Simulation summary

DFT (r2SCAN) predicts that LaAlWO6 (P312) has a ΔEf of -3.1 eV per atom. DD-PBE0 predicts that C16H4Cl4N4 (P-1, No. 2) (under an applied pressure of 0.5 GPa) has a calculated energy band gap of 2.9 eV. rev-vdW-DF2 predicts that PoBiBr (P3m1) has a calculated energy band gap of 0.6 eV. DFT-PBEsol gives Ni7Ti2 (Fmmm, No. 69) a DOS within ~0.2 eV of EF of 1.016 states/eV per atom. HSE06+D3(BJ) gives SnNbS4 (P2/m, No. 10) a ΔEf of -0.8 eV per atom. hybrid DFT (HSE06) gives IrSr2O4 (P4/mmm, No. 123) (under biaxial strain of -2% in the (100) plane) a net spin moment of 0.0 μB/atom. Measurements on unstrained IrSr2O4 (I41/acd) find a saturation moment per atom of 0.02 μB (weak ferromagnetic moment from spin canting, approximate). DFT-PBEsol predicts that Zn7S5SeTe (R3m, No. 160) has a ΔEf of -0.7 eV per atom. DFT (r2SCAN) predicts that InRh7 (Fm-3m, No. 225) has an a-axis lattice constant of 7.713 Å, a ρ of 12.09 g/cm3 and a mean distance to the closest neighbouring atom of 2.727 Å. rVV10 predicts that C24H15AsF6O8S8 (P-1, No. 2) has an a-axis lattice constant of 7.113 Å, a cell length b of 10.22 Å, a unit cell dimension c of 10.76 Å, a ρ of 2.065 g/cm3 and a mean distance to the closest neighbouring atom of 1.343 Å. In experiments on C24H15AsF6O8S8 (P-1), a = 7.225, b = 10.486, c = 10.834 Å (270 K, synchrotron X-ray diffraction, on the paper's own axes). hybrid DFT (HSE06) predicts that ordered Mg0.25Cd0.25Hg0.5Te (Pmm2, No. 25) has a ΔEf of -0.5 eV per atom. PET-OMat-S (machine-learned potential) predicts that Ni3NbGe2 (P63/mmc, No. 194) has a C44 of 47.92 GPa, a Poisson's ratio (Hill) of 0.348, a polycrystalline longitudinal sound velocity of 5.446 km/s, a transverse sound velocity vt of the polycrystalline aggregate of 2.629 km/s and a Debye temperature derived from elastic moduli of 372.3 K. DFT (r2SCAN) gives FeYC2 (Cc, No. 9) a mean distance between the yttrium site and the 14 closest atoms of 2.775 Å. optPBE-vdW predicts that WCoNi2Ge2 (P4mm) has a calculated energy band gap of 0.0 eV. vdW-DF-C09 gives Sr2SiO4 (I4/mmm, No. 139) (remark: without LO-TO splitting) a maximum zone-center phonon frequency (no LO-TO splitting) of 628 cm^-1. DFT-PBEsol gives RhKGeS4 (Imma, No. 74) an atomic volume of 21 Å^3/atom. DFT-PBEsol gives TaAsP (P2/c, No. 13) an atomic volume of 17 Å^3/atom. hybrid DFT (HSE06) gives CoZr5 (Cmmm, No. 65) an atomic volume of 21 Å^3/atom. PBEsol+D3(BJ) gives TlLiKP (R3m, No. 160) (remark: without LO-TO splitting) a maximum zone-center phonon frequency (no LO-TO splitting) of 464 cm^-1. hybrid DFT (HSE06) gives Pt6CrY (P4/mmm, No. 123) a calculated energy band gap of 0.0 eV. SevenNet-0 (machine-learned potential) gives Hf2Ni3CuAl2 (P3m1) a G_Hill of 36.77 GPa, a polycrystalline Young's modulus (Hill) of 102.1 GPa, a C11 of 207.9 GPa, a C12 of 136.0 GPa, a C13 of 119.4 GPa and a C33 of 211.0 GPa. HSEsol gives Ag3BrI2 (Imm2, No. 44) a conduction-band effective mass of 0.21 m0. OFR2 predicts that Mg4CsPAs2 (P4/mmm, No. 123) has a harmonic mean of the directional hole effective masses of 1.080 m0. DFT-PBEsol predicts that ordered Cd0.625Mg0.375S0.875Te0.125 (Cm, No. 8) has a ΔEf of -0.9 eV per atom. DFT (r2SCAN) gives Mg2Ni2Ga3 (C2/m) a ρ of 5.872 g/cm3, a mean distance to the closest neighbouring atom of 2.447 Å, an a-axis lattice constant of 9.182 Å, a cell length b of 3.893 Å, a unit cell dimension c of 6.472 Å and a conventional unit cell angle β of 113.5 degrees.